Computed values

Q: What does HSE06 give for chalcopyrite BCuSe2 (I-42d, No. 122)?
A: The mean atomic volume is 17.0 Å^3/atom.

Q: What does r2SCAN give for Si2(CN2)N2 (Aea2)?
A: The mean atomic volume is 13.2 Å^3/atom.

Task: estimate the r2SCAN result for roterbärite (BiCuPdSe3).
Answer: mean atomic volume 23.1 Å^3/atom
In experiments on it, the volume is 22.66 Å³/atom (diffraction).

Task: estimate the r2SCAN result for Mg6NiRh5 (Immm, No. 71).
Answer: mean atomic volume 14.6 Å^3/atom

Task: estimate the HSE06 result for BrKO4 (Pnma, No. 62).
Answer: mean atomic volume 17.4 Å^3/atom
When BrKO4 (Pnma) is measured, the volume is 16.50 Å³/atom (diffraction).

Task: estimate the r2SCAN+rVV10 result for Hg5Pb (Pmmn, No. 59).
Answer: mean atomic volume 25.2 Å^3/atom

Task: estimate the r2SCAN result for N4NbTi4 (I4/m, No. 87).
Answer: mean atomic volume 10.7 Å^3/atom

Task: estimate the r2SCAN+rVV10 result for Rh4Ru5 (R-3m, No. 166).
Answer: mean atomic volume 13.5 Å^3/atom

Task: estimate the r2SCAN result for defect zinc-blende P4Si3.
Answer: mean atomic volume 18.8 Å^3/atom

Task: estimate the r2SCAN result for B3C2Sc2 (Cmmm, No. 65).
Answer: mean atomic volume 10.4 Å^3/atom

Q: What does vdW-DF-cx give for Hf3Se2 (P6_3/mmc, No. 194)?
A: The mean atomic volume is 19.8 Å^3/atom.

Q: What does r2SCAN+rVV10 give for In2Se3 (Cc, No. 9)?
A: The mean atomic volume is 29.1 Å^3/atom.
In the lab, In2Se3 (R-3m) shows a volume of 27.85 Å³/atom (diffraction).

Task: estimate the r2SCAN result for Lu11Sn10 (I4/mmm).
Answer: mean atomic volume 25.6 Å^3/atom

Q: What does r2SCAN+U+rVV10 give for F6TiZn (R-3, No. 148)?
A: The mean atomic volume is 12.2 Å^3/atom.

Q: What does r2SCAN+rVV10 give for In4Sb2SeSn (I-42m, No. 121)?
A: The mean atomic volume is 33.6 Å^3/atom.

Q: What does r2SCAN+U give for Mg2MnO6W (R3, No. 146)?
A: The mean atomic volume is 10.8 Å^3/atom.